Calculated properties

PBEsol gives a nanosheet of TiZrS<sub>2</sub>Se<sub>2</sub> a work function of 5.50 eV.

r2SCAN gives orthorhombic Ti<sub>2</sub>ZrBa<sub>3</sub>O<sub>9</sub> (space group Pmm2, #25) (ε<sub>biax</sub> = +3.6% in the (001) plane, all other strains zero) a mean distance to the nearest neighbour of 2.156 Å, a shortest distance from Zr to its first shell of neighbours of 2.069 Å and a longest distance from Zr to its first shell of neighbours of 2.222 Å.

PET-OMat-S (machine-learned potential) gives WO3 (space group Pm-3m) (+1.6% biaxial strain in the (110) plane, other dimensions held) an energy relative to the unstrained cell of 11.77 meV/atom and a mean in-plane stress, positive in tension of 7.979 GPa.

PBE+U predicts that orthorhombic InMn<sub>4</sub>SrO<sub>7</sub> (space group Cmc2<sub>1</sub>, #36) has a largest spin moment on one atom of 4.490 μB.

PET-OMat-S (machine-learned potential) predicts that orthorhombic MoZr<sub>3</sub>N<sub>4</sub> (space group Cmmm, #65) has a formation energy of -1.41 eV/atom.

PBE predicts that monoclinic GeSi<sub>5</sub>N<sub>8</sub> (space group Pm, #6) (under uniaxial strain of +2% in the [100] direction, other dimensions fixed) has a mean electron effective mass of 0.45 m_e.

PBE gives monoclinic Ga<sub>5</sub>InPAs<sub>5</sub> (space group Cm, #8) ((010) biaxial strain, ε = +1.5%) a volume of 24.7 Å³/atom.

PBE predicts that rhombohedral In<sub>2</sub>Pd<sub>3</sub> (space group R-3m, #166) (using the Li<sub>3</sub>In<sub>2</sub> cell parameters) has a density of states within about 0.2 eV of the Fermi level of 0.439 states/eV per atom, a Drude plasma energy (mean over directions) of 6.411 eV, a Drude plasma energy (in the basal plane) of 6.448 eV, a Drude plasma energy (along c) of 6.336 eV, a resistivity times mean free path, ρλ (mean over directions) of 9.971 10⁻¹⁶ Ω m² and a resistivity times mean free path, ρλ (in the basal plane) of 9.805 10⁻¹⁶ Ω m².

PBEsol gives Hg4SSeTe2 (space group Amm2) a density of 7.866 g/cm³, a mean distance to the nearest neighbour of 2.650 Å, a lattice constant a of 8.864 Å, a lattice constant b of 8.891 Å, a lattice constant c of 12.52 Å and a mean distance from the Hg site to its 4 nearest neighbours of 2.721 Å.

PBE predicts that monoclinic ScInN<sub>2</sub> (space group C2/m, #12) has a volume of 12.3 Å³/atom.

SevenNet-0 (machine-learned potential) gives tetragonal GeBiSbS<sub>4</sub> (space group I-4m2, #119) a volume of 24.6 Å³/atom.

PBEsol predicts that TiTaRu2 (space group P4/mmm) (-1% biaxial strain in the (110) plane) has a lattice constant a of 3.066 Å, a lattice constant c of 6.237 Å, a density of 12.21 g/cm³, a mean distance to the nearest neighbour of 2.634 Å, a shortest distance from Ti to its first shell of neighbours of 2.616 Å and a longest distance from Ti to its first shell of neighbours of 2.653 Å.

PBEsol predicts that Ti2SiPb (space group P-6m2) (-1% biaxial strain in the (0001) plane) has a volume of 19.0 Å³/atom.

LDA predicts that monoclinic Al<sub>3</sub>GaIn<sub>2</sub>P<sub>6</sub> (space group Cm, #8) has a volume of 21.6 Å³/atom.

r²SCAN+D3(BJ) predicts that anatase TiO2 (space group I41/amd) (-1% biaxial strain in the (001) plane) (remark: without LO-TO splitting) has a highest zone-center phonon frequency of 660 cm-1. In the lab, unstrained TiO2 (anatase, I41/amd) shows a highest zone-centre phonon of 639 cm⁻¹ (powder, Raman).

MACE-MPA-0 (machine-learned potential) gives Al8C3N4 (space group R-3m) a volume of 11.4 Å³/atom. Experiment gives it a volume of 10.93 Å³/atom (diffraction).

SevenNet-l3i5 (machine-learned potential) predicts that tetragonal BiFeAsS (space group P4/nmm, #129) has a volume of 18.1 Å³/atom.

PBEsol gives monoclinic AlIn<sub>5</sub>P<sub>4</sub>As<sub>2</sub> (space group Cm, #8) a mean electron effective mass of 0.04 m_e.

LDA predicts that trigonal Nb<sub>2</sub>TaP<sub>3</sub> (space group P-3m1, #164) has a density of states within about 0.2 eV of the Fermi level of 0.693 states/eV per atom.

HSE06 gives half-Heusler SnAuSc (space group F-43m, #216) (under uniaxial strain of +3% in the [001] direction, other dimensions fixed) a calculated band gap of 0.22 eV.

LDA gives rhombohedral ZrSrN<sub>2</sub> (space group R-3m, #166) a volume of 13.9 Å³/atom.

PBE+U gives cubic Mn<sub>3</sub>AsF<sub>12</sub> (space group Im-3m, #229) a formation energy of -2.72 eV/atom.

r2SCAN gives monoclinic W<sub>2</sub>HfN<sub>3</sub> (space group P2/m, #10) a density of 15.33 g/cm³, a mean distance to the nearest neighbour of 2.170 Å, a lattice constant a of 5.113 Å, a lattice constant b of 2.970 Å, a lattice constant c of 8.393 Å and a β of the conventional cell of 91.11 °.

LDA gives ZrTeSe (space group P3m1) a volume of 25.7 Å³/atom.